Compound	Symmetry	System	Functional	Remark	Result	observed
SnGe11	R3	neutral Ge_{Sn}, cell size N_atoms = 48	BEEF-vdW	-	density of states N(E) averaged over approximately E_F ± 0.4 eV 0.056 states/eV per atom	-
NbTi3Zr2N6	P3m1	neutral Nb_{Zr} (site 2 of 2), cell size N_atoms = 48	DFT (r2SCAN)	doubtful: the cells may differ in a second way, such as a distortion that only some of them made, so their differences needn't come from the stated change	density of states N(E) averaged over approximately E_F ± 0.4 eV 0.387 states/eV per atom	-
ScLaI2Br2	Pm	-	SCAN+rVV10	-	density of states N(E) averaged over approximately E_F ± 0.4 eV 0.644 states/eV per atom; mixing energy relative to ScIBr and LaIBr in the P21/m structure 15.77 meV/atom	-
Al2InNiIr2Ti3	Amm2	neutral Al_{Ir}, cell size N_atoms = 27	r2SCAN+rVV10	-	density of states N(E) averaged over approximately E_F ± 0.4 eV 0.424 states/eV per atom	-
beta-Mn-type Al2Mo3C	-	Mn_{Mo}, 1 out of 12	HISS	doubtful: the cell isn't fully relaxed	density of states N(E) averaged over approximately E_F ± 0.4 eV 0.347 states/eV per atom; spin polarization near E_F 4.42 %; net spin magnetisation per cell 4.404 μB; largest atomic spin magnetic moment 3.808 μB	-
PtSrAs	I41md	K_{Sr}, 1 out of 10	DFT-PBEsol	-	density of states N(E) averaged over approximately E_F ± 0.4 eV 0.439 states/eV per atom	-
Al4CuCo2Ru	P4/mmm	neutral V_{Ru}, cell size N_atoms = 32	DFT (r2SCAN)	-	density of states N(E) averaged over approximately E_F ± 0.4 eV 0.417 states/eV per atom	-
Y8As3Te4Se	R-3m	neutral Se interstitial, 32-atom cell	DFT-PBEsol	-	density of states N(E) averaged over approximately E_F ± 0.4 eV 0.355 states/eV per atom	-
Ti3HfN4	I4/mmm	neutral Ti_{Hf}, cell size N_atoms = 32	DFT-PBEsol	-	density of states N(E) averaged over approximately E_F ± 0.4 eV 0.421 states/eV per atom	-
Ru12Zr2Si7	P-6	neutral Zr_{i}, cell size N_atoms = 42	DFT (r2SCAN)	-	density of states N(E) averaged over approximately E_F ± 0.4 eV 0.664 states/eV per atom	-
Al3IrHf2	P63/mmc	-	DFT (r2SCAN)	-	density of states N(E) averaged over approximately E_F ± 0.4 eV 0.744 states/eV per atom	-
Ca2RhGeSn	C2/m	-	hybrid DFT (HSE06)	-	density of states N(E) averaged over approximately E_F ± 0.4 eV 0.330 states/eV per atom	-
Mo6NbTa	P4/mmm	neutral Nb_{Mo} (site 3 of 3), cell size N_atoms = 32	hybrid DFT (HSE06)	-	density of states N(E) averaged over approximately E_F ± 0.4 eV 0.427 states/eV per atom	-
InAg2Au3	P-6m2	neutral In_{Ag}, cell size N_atoms = 24	vdW-DF-cx	-	density of states N(E) averaged over approximately E_F ± 0.4 eV 0.282 states/eV per atom	-
pyrolusite (MnO2)	-	-	DFT (r2SCAN)	-	density of states N(E) averaged over approximately E_F ± 0.4 eV 0.042 states/eV per atom; largest atomic spin magnetic moment 2.397 μB	ordered moment 2.34 μB (rutile, for Mn, neutron scattering)
Nb2C	P-3m1	Ag_{Nb}, 1 out of 18	r2SCAN+SOC	-	density of states N(E) averaged over approximately E_F ± 0.4 eV 0.391 states/eV per atom	-
Al4Pd3Ca2Ge	P-4m2	Si_{Al} (site 3 of 3), 12.5% Si-doped	GAM	-	density of states N(E) averaged over approximately E_F ± 0.4 eV 0.438 states/eV per atom	-
GaZrSc2N	P4/mmm	neutral V_{Sc}, cell size N_atoms = 30	hybrid DFT (HSE06)	-	density of states N(E) averaged over approximately E_F ± 0.4 eV 0.376 states/eV per atom	-
Pt5Co	Amm2	neutral V_{Pt} (site 1 of 5), cell size N_atoms = 36	DFT-PBEsol	-	density of states N(E) averaged over approximately E_F ± 0.4 eV 1.379 states/eV per atom; spin polarization near E_F -32.17 %; net spin magnetisation per cell 21.92 μB; largest atomic spin magnetic moment 2.169 μB	-
Mo2ZrB4	C2/m	Ta_{Mo}, 1 out of 10	DFT-PBEsol	-	density of states N(E) averaged over approximately E_F ± 0.4 eV 0.346 states/eV per atom	-
Co3Pt2Cu3	Pmmm	Ag substituting for Cu (next to 6 Co, 2 Cu and 4 Pt), 1 in 12	r2SCAN+rVV10	-	density of states N(E) averaged over approximately E_F ± 0.4 eV 0.503 states/eV per atom; spin polarization near E_F -52.77 %; net spin magnetisation per cell 27.03 μB; largest atomic spin magnetic moment 2.135 μB	-
Mo3W2Nb4	P-3m1	Sc_{Nb} (14-fold site), 1 out of 16	DFT (r2SCAN)	doubtful: the average over energy may be far from the value at the Fermi level itself, and can even change the other way	density of states N(E) averaged over approximately E_F ± 0.4 eV 0.663 states/eV per atom	-
L12 Pd3Ti	-	Mn_{Ti}, 1 out of 8	DFT (r2SCAN)	-	density of states N(E) averaged over approximately E_F ± 0.4 eV 0.279 states/eV per atom; spin polarization near E_F 1.34 %; net spin magnetisation per cell 4.683 μB; largest atomic spin magnetic moment 4.384 μB	-
Ni2TiSi6	P-3m1	Sc_{Ti}, 1 out of 4	SOGGA	-	density of states N(E) averaged over approximately E_F ± 0.4 eV 0.338 states/eV per atom	-
MoTi2C2Si	P3m1	-	mBEEF	-	density of states N(E) averaged over approximately E_F ± 0.4 eV 0.394 states/eV per atom	-
W4NbTa2	Cm	-	DFT (LDA)	-	density of states N(E) averaged over approximately E_F ± 0.4 eV 0.652 states/eV per atom	-
Ta2NbMo13	P4/mmm	-	DFT-PBEsol	doubtful	density of states N(E) averaged over approximately E_F ± 0.4 eV 0.477 states/eV per atom	-
TaW2Mo2Si10	I4/mmm	Sb substituting for Si (next to 1 Mo, 5 Si and 4 W), 10% Sb	revTPSS	-	density of states N(E) averaged over approximately E_F ± 0.4 eV 0.258 states/eV per atom	-
Cu3Pt5	P1	Pd_{Pt} (site 4 of 5), 1 out of 15	DFT (r2SCAN)	-	density of states N(E) averaged over approximately E_F ± 0.4 eV 0.822 states/eV per atom	-
Al2NiCo5Nb4	Amm2	-	optB88-vdW	-	density of states N(E) averaged over approximately E_F ± 0.4 eV 1.254 states/eV per atom	-
Ta2PdS4TeSe	Cm	-	MS1	-	density of states N(E) averaged over approximately E_F ± 0.4 eV 0.139 states/eV per atom	-
Ni2SbTe3	P-3m1	-	HISS	-	density of states N(E) averaged over approximately E_F ± 0.4 eV 0.374 states/eV per atom	-